DFT results

Compound & Space group & Case & Functional & Remark & Result & measured \\
\hline
V$_{4}$AlC$_{2}$P & No. 187 & - & rev-vdW-DF2 & - & density of electronic states g(E) within roughly 0.4 eV on either side of the Fermi level 0.520 states/eV per atom & - \\
Cd$_{4}$HgO$_{5}$ & No. 12 & (1 0 0)-oriented surface, 4.8 Å thin film & r²SCAN+D3(BJ) & - & theoretical E$_{g}$^dir 0.514 eV & - \\
La$_{3}$AgAl$_{3}$Ge$_{2}$ & No. 189 & - & LDA & doubtful: it includes the strain energy of another functional's geometry & E$_{form}$ -0.60 eV per atom & - \\
LuSBr & Pmmn & neutral S vacancy, 24-atom cell & r²SCAN+D3(BJ) & - & mean outward displacement of first-shell atoms from the defect site -0.038 Å; largest displacement magnitude among host-lattice atoms 0.100 Å & - \\
Ag$_{2}$CdSiS$_{4}$ & No. 31 & antimony substituting for silicon, 1 in every 4 substituted & B3PW91 & doubtful & theoretical largest eigenvalue gap in the neighborhood of the Fermi level 1.068 eV & undoped Ag2CdSiS4 (Pmn21): band gap = 2.56 eV (powder, diffuse reflectance) \\
YB6 & Pm-3m & Dy substituting for Y, 1 in 8 & PET-OMat-S (machine-learned potential) & - & substitution energy E$_{sub}$ 0.05 eV & - \\
Pt$_{2}$ZnGa$_{2}$ & - & film, in (100) orientation,, ≈14-Å-thick layer with the outermost Ga substituted by In, indices in the ordered crystal's lattice basis & HSE06 & - & E$_{vac}$ − E$_{F}$ 4.71 eV & - \\
TaW$_{4}$MoN$_{6}$ & No. 156 & neutral vacant tungsten site (site 3 of 4), 48-atom supercell, referenced to the pure elements & r2SCAN & - & ΔE$_{f}$ 0.97 eV & - \\
LiSrBO$_{3}$ & No. 14 & - & HSE06 & - & theoretical largest eigenvalue gap in the neighborhood of the Fermi level 6.230 eV; theoretical energy separation between the highest filled and lowest empty states 6.230 eV & LiSrBO3 (P21/c): optical gap = 5.81 eV (powder, sol-gel phosphor host, Gd-doped samples studied, diffuse reflectance) \\
Mg6PtGa2 & P-62m & (10-10) surface, 6.7 Å film & PBEsol & - & E$_{vac}$ − E$_{F}$ 4.08 eV & - \\
CrTaC2 & P4/mmm & (110) surface, 10.8 Å film & r2SCAN & doubtful: it includes the strain energy of another functional's geometry & surface energy per unit area 1.86 J/m2 & - \\
Ga$_{3}$AlNP$_{3}$ & No. 156 & - & PBEsol0 & - & theoretical largest eigenvalue gap in the neighborhood of the Fermi level 0.911 eV; theoretical energy separation between the highest filled and lowest empty states 0.911 eV & - \\
Y3CuO & Cmcm & (100) surface, 7.1 Å film & LDA & - & density of electronic states g(E) within roughly 0.4 eV on either side of the Fermi level 0.917 states/eV per atom & - \\
Mo$_{2}$Ge$_{3}$ & No. 12 & (0 0 1)-oriented surface, 8.0 Å thin film & HSE06 & - & density of electronic states g(E) within roughly 0.2 eV on either side of the Fermi level 0.597 states/eV per atom & - \\
InAl$_{5}$P$_{6}$ & No. 21 & neutral phosphorus-on-aluminum antisite defect (site 2 of 3), 24 atoms/cell & r2SCAN & doubtful & net spin magnetization integrated over the cell 0.253 μB; maximum local spin moment 0.032 μB & - \\
Ta$_{4}$Mo & No. 87 & (1 0 0)-oriented surface, 7.3 Å thin film & EAM (force field) & - & surface energy per unit area 2.39 J/m2 & - \\
Ru2AuAl3 & P4/mmm & (110) surface, 6.5 Å film & SevenNet-0 (machine-learned potential) & - & surface energy per unit area 1.47 J/m2 & - \\
Ir$_{3}$PtNi$_{4}$Si$_{8}$ & No. 6 & neutral vacant iridium site (next to 4 Ir and 6 Si), 32-atom supercell, referenced to the pure elements & mBEEF & doubtful: it includes the strain energy of another functional's geometry & ΔE$_{f}$ 2.12 eV & - \\
BaMgLaBiO$_{5}$ & No. 44 & - & HSE06 & doubtful: the cell and its end members may not have kept one structure & mixing enthalpy with respect to Immm BaMgLa$_{2}$O$_{5}$ and Immm BaMgBi$_{2}$O$_{5}$ -8.763 meV atom⁻¹ & - \\
Rb$_{2}$VAs$_{2}$ & No. 72 & - & optPBE-vdW & - & maximum local spin moment 1.209 μB & - \\
Sn$_{2}$SiGeS$_{4}$Se$_{4}$ & No. 1 & - & MACE-MPA-0+D3(BJ) (machine-learned potential) & - & E$_{form}$ -0.41 eV per atom & - \\
Ta8W & I4/mmm & - & HSE06 & doubtful: it includes the strain energy of another functional's geometry & E$_{form}$ -0.03 eV per atom & - \\
RuPtO$_{4}$ & No. 14 & (0 1 0)-oriented surface, 4.5 Å thin film & TM & - & density of electronic states g(E) within roughly 0.2 eV on either side of the Fermi level 0.757 states/eV per atom & - \\
Fe$_{2}$Pt$_{5}$Ge & No. 55 & aluminum substituting for germanium, 1 in every 4 substituted & HSE06 & - & density of electronic states g(E) within roughly 0.4 eV on either side of the Fermi level 0.210 states/eV per atom; net spin magnetization integrated over the cell 0.000 μB; maximum local spin moment 3.606 μB & - \\
TaNb$_{7}$N$_{5}$ & No. 38 & neutral vacant niobium site (site 4 of 4), 26-atom supercell, referenced to the pure elements & HSE06 & doubtful: it includes the strain energy of another functional's geometry & ΔE$_{f}$ 2.54 eV & - \\
Zr4GaC3 & P63/mmc & neutral Zr vacancy (3-fold site), 48-atom cell & r2SCAN & - & density of electronic states g(E) within roughly 0.4 eV on either side of the Fermi level 0.253 states/eV per atom & - \\
ScFeSi & No. 129 & (1 0 0)-oriented surface, 5.8 Å thin film & rMS-RPBEl & - & density of electronic states g(E) within roughly 0.2 eV on either side of the Fermi level 0.957 states/eV per atom & - \\
GaAl$_{4}$As$_{2}$Sb$_{3}$ & No. 119 & (1 0 0)-oriented surface, 8.4 Å thin film & HSE06 & - & surface energy per unit area 0.63 J/m2 & - \\
Ba3Mn2WO9 & P-3m1 & Mg substituting for Mn, 1 in 4 & PBEsol & - & theoretical energy separation between the highest filled and lowest empty states 0.129 eV & - \\
In$_{3}$GaSbAs$_{3}$ & No. 6 & - & PET-MAD-S 1.6 (machine-learned potential) & - & G$_{H}$ 20.19 GPa; VRH-averaged elastic modulus E 44.99 GPa; max. Γ phonon freq. (computed cell) 239.4 cm-1; ν$_{H}$ 0.114; H$_{V}$ (empirical estimate) 3.048 GPa; polycrystalline longitudinal sound velocity 2.907 km/s & - \\
LaPtAu3 & Imm2 & - & PBEsol & - & theoretical VBM–CBM gap 0.00 eV & - \\
FePtAu$_{4}$ & No. 12 & - & PBEsol & - & magnetization M 0.53 μB per atom & - \\